DFT results

Formula, Symmetry, System, Method, Remark, Calculated minimum direct band gap [eV], expt.
3C-SiC, F-43m, +0.75% uniaxial strain along [110], r2SCAN, -, 4.984, "unstrained SiC (3C, F-43m): smallest direct gap = 6.0 eV (298 K)"
CdZn2S3, "I-4m2, #119", -, PBE0@PBE, -, 3.282, -
Sb2S3, C2/m, "-4.5% uniaxial strain along [100], other dimensions held", revPBE+D3(BJ), "doubtful: the k-points may have missed a band edge, or a crossing of bands", 0.500, "unstrained Sb2S3 (Pnma): smallest direct gap = 1.72 eV (single crystal, direct, optical absorption)"
CdSnS2, "R3m, #160", -, PBE0@PBE, -, 1.043, -
t-HfO2, -, at a pressure of 15 GPa, HSE06@PBE, -, 6.587, "HfO2 (monoclinic, P21/c) at ambient pressure: smallest direct gap = 5.61 eV (powder, 300 K, diffuse reflectance)"
NaY2CuS4, "Cmcm, #63", uniaxial strain ∥ [001]: -0.75%, PBE0, -, 2.667, -
Sr2PbHf3O9, P4/mmm, -, HSE06@PBE, -, 4.559, -
Zr4SiO10, R-3m, on the lattice of Zr4TiO10, PBE, -, 2.568, -
ordered Sn0.25Si0.75O2, "C2, #5", +3% biaxial strain parallel to (001), PBEsol, -, 3.567, -
In5AlP6, Cm, -, rVV10, -, 0.806, -
Ba2LaTaO6, "R-3, #148", "ε = -2.25% along [0001], all other strain components zero", HSE06@PBE, -, 5.516, -
CdHg2Te3, C2, -, SCAN, -, 0.705, -
ScGaN2, R-3m, on the lattice of ScInN2, PBE0, -, 2.924, -
Al3P2As, "Imm2, #44", using the Ga3P2As cell parameters, PW91, -, 1.667, -
InI, "Cmcm, #63", "ε = +1.6% along [010], all other strain components zero", PBEsol, -, 0.987, -
ordered Si0.5Sn0.5, "P-6m2, #187", -, PBEsol0, -, 1.309, -
Ba2CaWO6, "I4/m, #87", -, PBE, -, 2.957, "optical gap = 3.6 eV (at room temperature, from the onset of optical absorption)"
H2SeO3, "P1, #1", at a pressure of 4 GPa, PBE0@PBE, -, 7.080, -
Be2Cd3S4Te, "I-4m2, #119", -, HSE06, -, 1.793, -
ordered LiCl0.5Br0.5, "R-3m, #166", "[1-100], [0001] shear strain component = +1.5%", HSE06@PBE, -, 6.104, -
ordered PbZr0.5Ti0.5O3, "P4mm, #99", -, PBE+U, -, 2.840, -
Ca3AsSb, "Pm-3m, #221", "ε = +2.4% along [110], all other strain components zero", GW (G0W0 from PBE), -, 0.845, -
MgZnF4, Cmmm, +3% shear strain between [010] and [001], GW (G0W0 from PBE), -, 8.844, -
WCrO6, "P2_1, #4", -, PBE, -, 1.270, -